Calculated properties

Formula; Space group; System; lab value; Method; Remark; net spin moment [μ_B/atom]
CoCd; P6/mmm; FM configuration; -; BLYP; -; 0.7
TaMoCo5Pt; P4/mmm; -; -; DFT (PBEsol); -; 0.2
UCo2Ge2; I4/mmm; -; -; PBEsol+SOC; doubtful: the cells may be in different spin or electronic states, so their differences needn't come from the stated change; 0.0
CrSn2TaO8; Immm; -; -; r2SCAN meta-GGA; -; 0.2
Sc4TiMnPt6; P-3m1; with the lattice vectors of Sc4TiMnNi6; -; DFT (PBEsol); -; 0.2
Sr3RuFe2O9; P-3m1; biaxially strained by +1% in the (11-20) plane, cell otherwise fixed; -; r2SCAN meta-GGA; -; 0.8
Fe3PtNi2; P3m1; -; -; MS-PBEl; -; 1.7
Mn3Pt; Pm-3m; magnetic ordering: UUD; -; r2SCAN+SOC; -; 0.7
paramelaconite (Cu4O3); -; -; -; r2SCAN meta-GGA; -; 0.3
USb2; P4/nmm; -; -; HSEsol; -; 0.0
Heusler MnCo2Si; Fm-3m; -1.6% biaxial strain parallel to (001); unstrained MnCo2Si (Heusler L2_1, Fm-3m): saturation moment per atom 1.25 μB (low temperature magnetometry); WC; -; 1.2
MnCu4Zn5; P4/mmm; -; -; rSCAN; -; 0.3
Fe3Cd; Pm-3n; -; -; PBEsol+SOC; -; 1.9
Fe3Ge; Fm-3m; biaxially strained by +2% in the (110) plane, cell otherwise fixed; unstrained Fe3Ge (Fm-3m): saturation moment per atom 1.323 μB (saturation magnetisation); DFT (PBEsol); -; 1.3
MnFeNi4Ga2; P4/mmm; -; -; r2SCAN meta-GGA; -; 1.1
MnO; P63mc; -; -; DFT-LDA; -; 2.5
VW4S6Se4; P3m1; -; -; rVV10; -; 0.0
CoCu; Pm-3m; -; -; DFT-LDA; -; 0.7
Co2AlGe; Fm-3m; -; -; BEEF-vdW; -; 0.3
Fe3Cu2; R-3m; -; -; HISS; not the ground state; 1.7
LaDyNi4Ga2; P-6m2; -; -; r2SCAN meta-GGA; -; 0.6
Mo2V2STe7; P3m1; -; -; r2SCAN+D3(BJ); -; 0.2
Mg2MnCl6; C2/m; spins antiparallel between neighbouring (110) planes; -; rMS-RPBEl; -; 0.0
TiRu2Ni; P4/mmm; with the lattice vectors of WRu2Ni; -; r2SCAN meta-GGA; -; 0.0
NdScSb; I4/mmm; -; -; r2SCAN meta-GGA; -; 1.7
Mn2AgSnS4; I-4; -; -; DFT (PBEsol); -; 0.0
ReCl6; P-31m; -2% biaxial strain parallel to (0001); -; rev-vdW-DF2; -; 0.1
CeCuHf2N4; Cmcm; +0.8% biaxial strain parallel to (001); -; DFT (PBEsol); -; 0.1
Co2NiCu2; R-3m; -; -; DFT (PBEsol); -; 0.8
PuNi3; R-3m; -; -; N12; -; 1.2
FeNi7; P-6m2; -; -; HISS; -; 1.1
PrNi5; P6/mmm; +0.8% biaxial strain in the (0001) plane; -; DFT (PBEsol); doubtful; 0.0